TaP (P-6m2)
functional: GGA-PBEsol
remark: without LO-TO splitting
top zone-centre optical mode: 367 cm-1
measured: TaP (I41md): highest zone-centre phonon = 411 cm⁻¹ (single crystal, Raman at room temperature)

WSnO5 (I4mm)
functional: GGA-PBE
conduction-band effective mass: 1.00 m₀